DFT results

[r2SCAN+rVV10] YNi4PSe4 (space group #12): largest atom-resolved magnetic moment = 1.12 μ_B, saturation magnetization = 0.00 T, absolute spin polarisation at the Fermi level = 9 %
[r2SCAN+U+rVV10] gold chromium fluoride (AuCrF7) (space group #2) (remark: the magnetic order is undecided): largest atom-resolved magnetic moment = 1.55 μ_B, saturation magnetization = 0.20 T, energy of the lowest non-ferromagnetic order relative to the ferromagnetic state = 0.0 meV per magnetic atom
[r2SCAN+U] HfTi3O5 (space group C2/m): largest atom-resolved magnetic moment = 0.96 μ_B, saturation magnetization = 0.00 T, absolute spin polarisation at the Fermi level = 0.00 %
[HSE] barium technetium oxide (BaTcO3) (space group #194): largest atom-resolved magnetic moment = 1.54 μ_B, saturation magnetization = 0.00 T
[r²SCAN] LiPb5MnTa6S13 (space group #160) (remark: the magnetic order is undecided): largest atom-resolved magnetic moment = 3.86 μ_B, saturation magnetization = 0.00 T, absolute spin polarisation at the Fermi level = 0.00 %
[r²SCAN] yttrium zinc ruthenium oxide (Y2ZnRuO6) (space group #19) (remark: the magnetic order is undecided): largest atom-resolved magnetic moment = 0.67 μ_B, saturation magnetization = 0.09 T, energy of the lowest non-ferromagnetic order relative to the ferromagnetic state = 1 meV per magnetic atom
[r²SCAN] cobalt zirconium tantalum nitride (Co2Zr2TaN5) (space group #164): largest atom-resolved magnetic moment = 1.87 μ_B, saturation magnetization = 0.00 T, energy of the lowest non-ferromagnetic order relative to the ferromagnetic state = -49 meV per magnetic atom
[r²SCAN] intermetallic Ti11CrGa6 (space group #162) (remark: the magnetic order is undecided): largest atom-resolved magnetic moment = 1.74 μ_B, saturation magnetization = 0.10 T, absolute spin polarisation at the Fermi level = 2 %, energy of the lowest non-ferromagnetic order relative to the ferromagnetic state = -3 meV per magnetic atom
[r2SCAN+U] cobalt vanadium oxide (Co2V2O7) (space group #43): largest atom-resolved magnetic moment = 2.54 μ_B, saturation magnetization = 0.00 T, energy of the lowest non-ferromagnetic order relative to the ferromagnetic state = -2 meV per magnetic atom
[r²SCAN] vanadium oxide (V5O6) (space group #12): largest atom-resolved magnetic moment = 1.81 μ_B, saturation magnetization = 0.00 T, energy of the lowest non-ferromagnetic order relative to the ferromagnetic state = -281 meV per magnetic atom
[r²SCAN] Mg5TiO6 (space group P-3m1): largest atom-resolved magnetic moment = 1.03 μ_B, saturation magnetization = 0.00 T, energy of the lowest non-ferromagnetic order relative to the ferromagnetic state = -91 meV per magnetic atom
[r²SCAN] Zr2Nb2Mn6ZnGa (space group #164): largest atom-resolved magnetic moment = 3.25 μ_B, saturation magnetization = 0.00 T, absolute spin polarisation at the Fermi level = 0.00 %, energy of the lowest non-ferromagnetic order relative to the ferromagnetic state = -114 meV per magnetic atom
[r²SCAN] barium molybdenum nitride (Ba2MoN2) (space group #63) (remark: the magnetic order is undecided): largest atom-resolved magnetic moment = 0.16 μ_B, saturation magnetization = 0.00 T, absolute spin polarisation at the Fermi level = 0.00 %, energy of the lowest non-ferromagnetic order relative to the ferromagnetic state = -4 meV per magnetic atom
[r²SCAN] strontium cobalt oxide (Sr2CoO4) (space group #14): largest atom-resolved magnetic moment = 2.90 μ_B, saturation magnetization = 0.00 T, energy of the lowest non-ferromagnetic order relative to the ferromagnetic state = -14 meV per magnetic atom
[r²SCAN] CoRh2 (space group Pnma): largest atom-resolved magnetic moment = 2.23 μ_B, saturation magnetization = 0.97 T, absolute spin polarisation at the Fermi level = 23 %, energy of the lowest non-ferromagnetic order relative to the ferromagnetic state = 38 meV per magnetic atom
[r²SCAN] intermetallic V6ZnSn (space group #200): largest atom-resolved magnetic moment = 1.38 μ_B, saturation magnetization = 0.00 T, absolute spin polarisation at the Fermi level = 0.00 %, energy of the lowest non-ferromagnetic order relative to the ferromagnetic state = -51 meV per magnetic atom
[r²SCAN] Ba3Sb2P4 (space group #123): largest atom-resolved magnetic moment = 0.20 μ_B, saturation magnetization = 0.00 T, absolute spin polarisation at the Fermi level = 0.00 %, energy of the lowest non-ferromagnetic order relative to the ferromagnetic state = -30 meV per magnetic atom
[r²SCAN] strontium cobalt selenide (Sr2CoSe4) (space group #14) (remark: the magnetic order is undecided): largest atom-resolved magnetic moment = 1.87 μ_B, saturation magnetization = 0.13 T, absolute spin polarisation at the Fermi level = 99 %, energy of the lowest non-ferromagnetic order relative to the ferromagnetic state = 0.0 meV per magnetic atom
[r²SCAN] LaCmAu2 (space group #11): largest atom-resolved magnetic moment = 6.93 μ_B, energy of the lowest non-ferromagnetic order relative to the ferromagnetic state = -37 meV per magnetic atom
[r2SCAN+U+rVV10] MnO2 (space group Pbcn): largest atom-resolved magnetic moment = 2.50 μ_B, saturation magnetization = 0.00 T, energy of the lowest non-ferromagnetic order relative to the ferromagnetic state = -15 meV per magnetic atom [observed: MnO2 (P42/mnm): ordered moment = 2.34 μB (for Mn)]
[r²SCAN] cobalt palladium boride (Co6Pd2B) (space group #123): largest atom-resolved magnetic moment = 2.19 μ_B, saturation magnetization = 1.25 T, absolute spin polarisation at the Fermi level = 58 %, energy of the lowest non-ferromagnetic order relative to the ferromagnetic state = 11 meV per magnetic atom
[r²SCAN] calcium ruthenium indium phosphide (Ca3RuInP4) (space group #129) (remark: the magnetic order is undecided): largest atom-resolved magnetic moment = 0.13 μ_B, saturation magnetization = 0.02 T, absolute spin polarisation at the Fermi level = 4 %
[r2SCAN+U] strontium iron oxide (SrFe4O7) (space group #162): largest atom-resolved magnetic moment = 3.92 μ_B, saturation magnetization = 0.00 T, energy of the lowest non-ferromagnetic order relative to the ferromagnetic state = -223 meV per magnetic atom
[r2SCAN+U] Mg4VO5 (space group I4/mmm): largest atom-resolved magnetic moment = 2.17 μ_B, saturation magnetization = 0.00 T, energy of the lowest non-ferromagnetic order relative to the ferromagnetic state = -208 meV per magnetic atom